Calculations on AlGa4PAs4 [R3m] (at p = 2 GPa) with DFT (r2SCAN) yield a volume per atom of 21.7 Å³ per atom. Calculations on In4AlAs3Sb2 [R3m] with hybrid DFT (HSE06) yield a volume per atom of 29.9 Å³ per atom. With DFT (LDA), we obtain for rocksalt indium nitride (-1.6% equibiaxial strain in (110)) a volume per atom of 11.9 Å³ per atom. Experimentally, unstrained InN (P63mc) has a volume of 15.39 Å³/atom (diffraction). With GAM, we obtain for CoCuPd8 [Cmmm] (at p = 6 GPa) a volume per atom of 14.7 Å³ per atom. Calculations on MgYCu2 [Fm-3m] with DFT (LDA) yield a volume per atom of 16.9 Å³ per atom. Calculations on Hf2Zr4Ga3O3 [P1] with hybrid DFT (HSE06) yield a volume per atom of 15.7 Å³ per atom. Calculations on Hf2V2C3N [Pmmm] with DFT (LDA) yield a volume per atom of 10.4 Å³ per atom. With PET-OMAD-S (machine-learned potential), we obtain for ordered Hf0.75Zr0.25 [Pmm2] a volume per atom of 21.9 Å³ per atom.